Simulation summary

Formula	Space group	System	experiment	Method	Remark	Result
rhombohedral ordered In0.6Al0.4N	R3m, No. 160	-	-	DFT (PBE)	-	density ρ 5.634 g cm⁻³; nearest-neighbor distance averaged over all atoms 2.006 Å; a-axis length 3.378 Å; lattice constant c 41.91 Å; mean bond length between the Al site and its 4 nearest neighbours 1.987 Å
hexagonal WReS4	P-6m2, No. 187	-	-	DFT-LDA	doubtful: it includes the strain energy of another functional's geometry	formation energy per atom -0.88 eV/atom
orthorhombic Na3AlCSe	Ima2, No. 46	+1% isotropic strain within the (001) plane	-	DFT (PBEsol)	doubtful	orientationally averaged effective hole mass (harmonic average) 1.686 m_e
trigonal ordered WSe0.25Te1.75	P3m1, No. 156	-	-	HSE06 hybrid DFT	-	computed band gap E_g 0.83 eV
tetragonal PtNi3Ge2Si2	P4mm, No. 99	-3% isotropic strain within the (001) plane	-	DFT (PBEsol)	-	computed band gap E_g 0.00 eV
zinc-blende BP	F-43m	-	static permittivity 11	DFT (PBEsol)	-	total (electronic + ionic) dielectric constant 9.5
Ta2Al3C4	P63/mmc	-	-	SevenNet-l3i5 (machine-learned potential)	-	Hill shear modulus 63.69 GPa; VRH Young's modulus 173.2 GPa; single-crystal elastic constant C11 327.5 GPa; single-crystal elastic constant C12 238.9 GPa; single-crystal elastic constant C13 123.6 GPa; single-crystal elastic constant C33 273.1 GPa
orthorhombic NdLaCo10	Pmmm, No. 47	-	-	DFT (PBE)	-	formation energy per atom -0.03 eV/atom
HfSeO	-	sheet, +1% biaxial strain in its plane	-	DFT (PBEsol)	-	mean in-plane 2D stress (positive = tensile) 1.534 N/m
orthorhombic Ba2MnVO6	Pmm2, No. 25	-	-	HSE06 hybrid DFT	-	maximum site-projected spin moment 3.259 μB
cubic Cs2NaFeF6	Fm-3m, No. 225	-	-	HSE06 hybrid DFT	-	maximum site-projected spin moment 4.345 μB
orthorhombic Hf2CSi	Pmc2_1, No. 26	-	-	DFT (PBEsol)	-	computed band gap E_g 0.00 eV
tetragonal ordered Ba0.5Sr0.5ZrO3	P4/mmm, No. 123	uniaxially strained by +1.6% along [001]	-	r2SCAN meta-GGA	-	E_strain 3.136 meV atom⁻¹; uniaxial stress (+ tensile, − compressive) 4.423 GPa
monoclinic ordered Si0.5Ge0.5	P2_1/m, No. 11	+2.4% isotropic strain within the (001) plane	Si0.5Ge0.5 (diamond-type random alloy, Fd-3m): highest zone-centre phonon 490 cm⁻¹ (film, 300 K, Raman scattering)	CHGNet 0.3.0 (machine-learned potential)	without LO-TO splitting	highest phonon wavenumber at q = 0 (without LO–TO splitting) 336 cm⁻¹
orthorhombic In2GaP3	Imm2, No. 44	-	-	DFT (PBEsol)	-	formation energy per atom -0.26 eV/atom
monoclinic Mg2Cd2ZnHgTe6	C2, No. 5	+0.5% isotropic strain within the (100) plane	-	PBE+D3(BJ)	-	orientationally averaged effective hole mass (harmonic average) 0.167 m_e
orthorhombic ordered Ta0.25Nb0.75N	Pmm2, No. 25	-	-	DFT-LDA	-	computed band gap E_g 0.00 eV
rhombohedral perovskite potassium metaniobate	-	-	KNbO3 (orthorhombic, Amm2): density 4.617 g/cm³	DFT (PBE)	-	a-axis length 5.737 Å; lattice constant c 7.065 Å; density ρ 4.453 g cm⁻³; nearest-neighbor distance averaged over all atoms 2.069 Å
rhombohedral Sb	R-3m	+2.25% biaxial strain in the (11-20) plane, other dimensions held	-	r2SCAN+D4	doubtful: the k-mesh, or the interpolation on it, may be too coarse	mean density of states in a window of roughly ±0.2 eV centred on E_F 0.058 states/eV per atom
antifluorite diberyllium carbide	-	+2.4% isotropic strain within the (110) plane	-	DFT (PBEsol)	-	E_strain 12.44 meV atom⁻¹; average of the two in-plane principal stresses (tension taken as positive) 11.86 GPa
FePtPd3Ni3	P-4m2	-	-	LDA (VWN)	-	total magnetic moment per atom 0.79 μB/atom
tetragonal CoNiCu2	P4mm, No. 99	-	-	EAM (force field)	-	Hill shear modulus 64.04 GPa; VRH Young's modulus 166.2 GPa; single-crystal elastic constant C11 251.8 GPa; single-crystal elastic constant C12 53.37 GPa; single-crystal elastic constant C13 111.7 GPa; single-crystal elastic constant C33 177.6 GPa
tetragonal GaHF2	P4/mmm, No. 123	-	-	DFT (PBE)	-	formation energy per atom -1.64 eV/atom
trigonal Ta2NbCo9	P-3m1, No. 164	+2% isotropic strain within the (10-10) plane	-	DFT (PBE)	doubtful	E_strain 13.39 meV atom⁻¹